Simulation summary

Within PET-OMat-S (machine-learned potential), rhombohedral GaMg<sub>2</sub>Ge in R3m, No. 160 is found to have a lowest Γ-point phonon frequency excluding acoustic modes (imaginary reported as negative) of 97.97 cm^-1.
WMoS4 in Amm2 was studied in r2SCAN+D3(BJ), where its atomic volume equals 18.2 Å^3/atom.
rhombohedral Sc<sub>2</sub>CaSnO<sub>6</sub> in R3, No. 146 was studied in WC, where its hole effective mass m<sub>h</sub>* harmonically averaged over directions equals 2.655 m_e.
tetragonal VCo<sub>2</sub>Zn in P4/mmm, No. 123 was studied in HSE06 hybrid DFT, where its DOS within ~0.2 eV of E<sub>F</sub> equals 0.581 states/eV per atom and its mean Fermi speed equals 2.947 10⁵ m/s.
trigonal Be<sub>3</sub>Cd<sub>3</sub>SeTe<sub>5</sub> in P3m1, No. 156 was studied in r2SCAN+D4+SOC, where its atomic volume equals 27.4 Å^3/atom.
tetragonal RbNa<sub>2</sub>CuO<sub>2</sub> in I4/mmm, No. 139 was studied in r2SCAN meta-GGA, where its lowest Γ-point phonon frequency excluding acoustic modes (imaginary reported as negative) equals 47.26 cm^-1, its direction-averaged optical dielectric constant equals 3.321, its polarization-averaged long-wavelength refractive index equals 1.822 and its birefringence (n<sub>e</sub> − n<sub>o</sub>) equals 0.029.
Within PET-MAD-S 1.6 (machine-learned potential), rhombohedral B<sub>5</sub>P<sub>3</sub>Sb<sub>2</sub> in R3m, No. 160 (remark: without LO-TO splitting) is found to have a highest optical phonon frequency at Γ of 803 cm^-1.
hexagonal SeO<sub>3</sub> (selenium(VI) oxide) in P6<sub>3</sub>22, No. 182 was studied in TM, where its atomic volume equals 9.3 Å^3/atom. When SeO3 (P-421c) is measured, the volume is 15.32 Å³/atom (diffraction).